## Li4YNbO6 (No. 5)
PBEsol results
average electron effective mass: 0.96 m_e

## SrBi2O6 (No. 162), ε_[0001] = +3%, uniaxial
BLYP results
computed direct band gap: 0.811 eV

## Bi2InSb3Se9, two-dimensional structure
HSE06@PBE results
remark: doubtful
ionization potential (IP): 5.58 eV

## W4S7Se (P3m1), -3% uniaxial strain along [11-20]
optB88-vdW results
remark: doubtful
average electron effective mass: 0.58 m_e

## HfPtSe2Te2, two-dimensional structure
HSE06 results
remark: doubtful
EA: 4.40 eV

## MgAu4Sn (F-43m)
r²SCAN results
remark: doubtful: it includes the strain energy of another functional's geometry
ΔHf: -0.11 eV per atom

## B2NP (No. 187)
rev-vdW-DF2 results
unit-cell parameter a: 2.920 Å
length of lattice vector c: 6.647 Å
volumetric mass density: 2.254 g/cm³
average nearest-neighbor distance: 1.686 Å

## Mg2TlGa (F-43m)
rSCAN results
remark: doubtful
mean carrier speed at the Fermi energy: 9.914 10⁵ m/s

## BaSrTi2O6 (Pm)
GW (G0W0 from PBE) results
computed direct band gap: 3.892 eV
measured: BaSrTi2O6 (alloy, Pm-3m): smallest direct gap 3.96 eV (film, optical transmittance)

## wurtzite AlN
WC results
computed direct band gap: 3.982 eV
measured: band gap 6.28 eV

## PbZn4S5 (No. 119)
PBEsol results
average electron effective mass: 0.68 m_e

## SnSiO4 (P21), +5.4% shear strain between [100] and [010]
rigid-ion Morse (force field) results
remark: doubtful: it relaxed to a cell whose proportions differ from the given one's by over 8%
elastic strain energy: 3.837 meV per atom
shear stress τ: 1.559 GPa

## cubic CsCdCl3
PBEsol results
computed energy gap: 1.66 eV
measured: CsCdCl3 (P63/mmc): optical gap 4.75 eV (optical absorption)

## ordered Na0.5Li0.5Ta0.5Nb0.5O3 (No. 146), +3.6% equibiaxial strain in (0001)
HSE06@PBE results
computed direct band gap: 4.880 eV

## Al3Ta3N8 (No. 6)
PBEsol results
avg. 1NN shell distance (Ta site): 1.968 Å

## Pt4Bi7Sb (No. 146), +0.8% equibiaxial strain in (0001)
PBEsol results
unit-cell parameter a: 9.468 Å
length of lattice vector c: 11.64 Å
volumetric mass density: 13.04 g/cm³
average nearest-neighbor distance: 2.751 Å
minimum first-shell coordination distance d_min of Sb: 2.697 Å
longest Sb–X distance (X = first-shell neighbor): 2.977 Å

## Zr2TiSiO8 (I-4m2)
B3LYP results
computed direct band gap: 5.450 eV

## ordered GeZr0.5Ti0.5O4 (No. 111)
PBE results
computed direct band gap: 1.470 eV

## Li3AgCl3Br (No. 107), +2% uniaxial deformation along [110], cell otherwise fixed
PBE results
elastic strain energy: 1.381 meV per atom
uniaxial stress σ (positive in tension): 1.063 GPa

## HfW2TaSi4 (No. 6)
PET-OMat-S (machine-learned potential) results
volume per atom: 15.3 Å^3/atom

## 1T-VTe2 (No. 164), ε_[0001] = +2%, uniaxial
r2SCAN+rVV10 results
DOS within ~0.2 eV of EF: 0.631 states/eV per atom
mean carrier speed at the Fermi energy: 2.624 10⁵ m/s
degree of spin polarisation around EF: 70.92 %
maximum local spin moment: 1.513 μ_B

## HfOsSi (No. 189), ε_[11-20] = -2.4%, uniaxial
r²SCAN results
volume per atom: 15.4 Å^3/atom

## WSTe, sheet
PBEsol results
average nearest-neighbor distance: 2.514 Å
distance between the outermost atomic planes: 3.386 Å
unit-cell parameter a: 3.316 Å
average of the 6 shortest interatomic distances from the W site: 2.561 Å

## ordered Zr0.5Ti0.5Te2, two-dimensional structure, biaxially strained in plane by +1.5%
PBEsol results
work function: 4.93 eV

## TeI2 (P42/mnm)
PBE+D3+SOC results
volume per atom: 45.9 Å^3/atom

## ordered W0.5Mo0.5Se0.25Te1.75 (No. 6), -1.5% uniaxial deformation along [010], cell otherwise fixed
rev-vdW-DF2 results
computed energy gap: 0.74 eV

## 2H-Si0.5Ge0.5
PBE results
computed direct band gap: 0.385 eV

## VN (P63/mmc)
r²SCAN results
DOS within ~0.2 eV of EF: 0.333 states/eV per atom
mean carrier speed at the Fermi energy: 2.802 10⁵ m/s

## L12 PdCu3 (Pm-3m), -1% biaxial strain in the (001) plane
PET-OMat-S (machine-learned potential) results
remark: without LO-TO splitting
ω_max(Γ): 238 cm^-1

## fluorite CdF2, -3.6% equibiaxial strain in (001)
r2SCAN+D4 results
remark: without LO-TO splitting
ω_max(Γ): 366 cm^-1
measured: unstrained CdF2 (Fm-3m): highest zone-centre phonon 315 cm⁻¹ (300 K, Raman scattering)

## PdPtGeSi (No. 6)
PBEsol results
minimum first-shell coordination distance d_min of Pt: 2.415 Å
longest Pt–X distance (X = first-shell neighbor): 2.936 Å

## WO3 (No. 129)
WC results
computed direct band gap: 0.563 eV
measured: WO3 (P21/c): smallest direct gap 3.5 eV (direct optical gap, photoelectrochemical)